Computed values

With HSE06 hybrid DFT, we obtain for SiSn (#164) (under uniaxial strain of +1% in the [112̄0] direction) a mean atomic volume of 27 A^3/atom. Calculations on Ni₂Cu₃ (#71) with HSE06 hybrid DFT (remark: doubtful) yield a mean atomic volume of 12 A^3/atom. Calculations on Pt₂Ni₉Ge (#123) with GGA-PBEsol yield a mean atomic volume of 11 A^3/atom. With r2SCAN meta-GGA, we obtain for copper aluminium disulphide (CuAlS₂) (#160) a mean atomic volume of 17 A^3/atom. In experiments on CuAlS2 (I-42d), the volume is 18.57 Å³/atom (diffraction). With SevenNet-0 (machine-learned potential), we obtain for LuAsSb (#129) a mean atomic volume of 24 A^3/atom. With HSEsol, we obtain for LiZrIrSi (#216) a mean atomic volume of 14 A^3/atom. Calculations on HfZr₂CrC₄ (#12) with HSE06 hybrid DFT yield a mean atomic volume of 12 A^3/atom. With r2SCAN meta-GGA, we obtain for ZrTi2VC4 (C2/m) a mean atomic volume of 11 A^3/atom. With GGA-PBEsol, we obtain for WMn₂Ge (#123) a mean atomic volume of 12 A^3/atom. With MACE-MPA-0 (machine-learned potential), we obtain for NiTaF₆ (#123) (ordering with P4/mmm symmetry, 67% of pairs unlike) a mean atomic volume of 16 A^3/atom. With GGA-PBEsol, we obtain for Pb₅HgO₆ (#12) a mean atomic volume of 17 A^3/atom. With AM05, we obtain for Ta₄Fe₂NiPtSn₄ (#82) a mean atomic volume of 18 A^3/atom. Calculations on Zn3Se2Te (I-4m2) (+1% uniaxial strain along [100]) with HSE06 hybrid DFT yield a mean atomic volume of 25 A^3/atom. With r2SCAN meta-GGA, we obtain for A15-type V₃Ge (under uniaxial strain of +3% in the [110] direction) a mean atomic volume of 13 A^3/atom. In the lab, unstrained V3Ge (Pm-3n) shows a volume of 13.69 Å³/atom (diffraction). With GGA-PBEsol, we obtain for GeSiO₄ (#113) ((001) plane strained biaxially by +1.6%) a mean atomic volume of 9 A^3/atom. With MS0, we obtain for Hf₃NbN (#221) a mean atomic volume of 17 A^3/atom. With GFN1-xTB (tight binding), we obtain for AlB₄N₅ (#119) ((100) plane strained biaxially by -1.5%) a mean atomic volume of 7 A^3/atom. With GGA-PBEsol, we obtain for Ti₄AlSiC₂ (#187) a mean atomic volume of 13 A^3/atom. With MACE-MPA-0 (machine-learned potential), we obtain for Mn2Ni4PtPd (Pmmm) (+0.75% biaxial strain in the (001) plane) a mean atomic volume of 13 A^3/atom. Calculations on Cs₄Se₂TeS₃ (#1) (ordering with P1 symmetry, 25% of pairs unlike) with HSE06 hybrid DFT yield a mean atomic volume of 40 A^3/atom. With HSE06+D3(BJ), we obtain for C14H10N2 (P21/c) (at 0.5 GPa) a mean atomic volume of 9 A^3/atom. As measured, C14H10N2 (P21/c) at ambient pressure has a volume of 9.51 Å³/atom (296 K, diffraction). With SevenNet-l3i5 (machine-learned potential), we obtain for Mn₃Ga₅ (#47) a mean atomic volume of 14 A^3/atom. With r2SCAN meta-GGA, we obtain for MgCoAgIn (#111) a mean atomic volume of 17 A^3/atom. Calculations on Ir7RhNi2 (P3m1) (+1.5% uniaxial strain along [0001]) with MACE-MPA-0 (machine-learned potential) yield a mean atomic volume of 14 A^3/atom.